cubic Nd2Zr2O7 (neodymium zirconate) (space group Fd-3m, no. 227) / revPBE+D3 / highest phonon at Γ with LO-TO splitting: 741 cm⁻¹
KB3O5 (space group P21/c) / DFT-r2SCAN / volume: 12.0 Å³ per atom
orthorhombic CsGdZnTe3 (space group Cmcm, no. 63) / vdW-DF2 / theoretical least direct gap: 0.71 eV [experimental value: band gap 2.12 eV (orthorhombic, approximate)]
orthorhombic Cs2ZnGe3Se8 (space group P212121, no. 19) / BLYP (remark: it relaxed far from the starting structure) / volume: 38.5 Å³ per atom [experimental value: volume 30.14 Å³/atom (293 K, diffraction)]
rutile zinc fluoride (space group P42/mnm, no. 136), r2SCAN-D4 optimized structure / DFT-r2SCAN (remark: of the electrons alone, at long wavelengths) / refractive index: 1.55 / birefringence: 0.0317 [experimental value: refractive index 1.497 (rutile, single crystal)]
perovskite neodymium scandate / r2SCAN0 / energy of formation: -3.88 eV per atom
euclase (BeAlSiO4(OH)) / PBE0 / lattice constant a: 4.631 Å / lattice constant b: 14.338 Å / lattice constant c: 4.777 Å / cell angle β: 100.28 degrees [experimental value: c = 4.633 Å (euclase, monoclinic, single crystal, 300 K, P21/a setting, single-crystal XRD, on the paper's own axes)]
clinopyroxene LiCrGe2O6 (space group P21/c, no. 14) / r2SCAN+U, at 300 K with vibrations / volume: 11.0 Å³ per atom [experimental value: volume 10.79 Å³/atom (295 K, diffraction)]
fluorite calcium fluoride / optB86b-vdW (remark: without LO-TO splitting) / top optical phonon: 323 cm⁻¹ [experimental value: highest zone-centre phonon 320 cm⁻¹ (fluorite, Raman spectroscopy)]
geversite (platinum diantimonide) / AM05 / volume: 22.4 Å³ per atom [experimental value: volume 22.28 Å³/atom (diffraction)]
1T-titanium ditelluride (space group P-3m1, no. 164) / B3LYP (remark: it relaxed far from the starting structure) / lattice constant a: 3.888 Å / lattice constant c: 9.775 Å [experimental value: a = 3.766 Å (CdI2 type)]
CsCl-type cesium iodide (space group Pm-3m, no. 221) / DFT-r2SCAN (remark: without LO-TO splitting) / top optical phonon: 57 cm⁻¹ [experimental value: highest zone-centre phonon 63.7 cm⁻¹ (give or take 1.7)]
hexagonal CsTi3Bi5 (space group P6/mmm, no. 191) / HSE06+D3 / lattice constant a: 5.668 Å / lattice constant c: 8.954 Å
Tm2S3 (space group Ia-3) / r2SCAN+D4 / energy of formation: -2.42 eV per atom
SrCu2O2 (space group I41/amd) / DFT-HSE06 / energy of formation: -1.44 eV per atom
tetragonal K3NaSn3Se8 (space group P4/nbm, no. 125) / PBE0 / energy of formation: -0.88 eV per atom
Heusler LiPd2Ge (space group Fm-3m) / DFT-HSE06 / energy of formation: -0.70 eV per atom
V2GeC (space group P63/mmc) / vdW-DF3-opt2 (remark: the same as without the splitting, since it is a metal in vdW-DF3-opt2) / highest phonon at Γ with LO-TO splitting: 683 cm⁻¹
half-Heusler LiCdP (space group F-43m, no. 216) / DFT-HSE06 / theoretical band gap: 1.41 eV [experimental value: band gap 1.3 eV (half-Heusler)]
B2 RuGa (space group Pm-3m) / BLYP / net moment: 0.00 μB per atom
filled skutterudite LaFe4Sb12 / rVV10 / isotropic shear modulus: 53.4 GPa / isotropic Young's modulus: 131 GPa / isotropic Poisson's ratio: 0.228 / elastic constant C11: 176 GPa / elastic constant C12: 32.6 GPa / elastic constant C13: 32.6 GPa [experimental value: shear modulus 57 GPa (skutterudite, 298 K, 99% dense), Young's modulus 141 GPa (skutterudite, 298 K, 99% dense), Poisson's ratio 0.23 (skutterudite, 298 K, 99% dense)]
cubic IrAs3 (iridium triarsenide) (space group Im-3, no. 204) / HSEsol / energy of formation: -0.61 eV per atom
cubic silicon nitride / vdW-DF3-opt2 / energy of formation: -1.13 eV per atom [experimental value: formation enthalpy -1.149 eV/atom (powder, oxide melt drop solution calorimetry)]
rhombohedral Li2MoO4 (lithium molybdate) (space group R-3, no. 148) / vdW-DF3-opt2 / lattice constant a: 14.334 Å / lattice constant c: 9.567 Å [experimental value: a = 14.24 Å]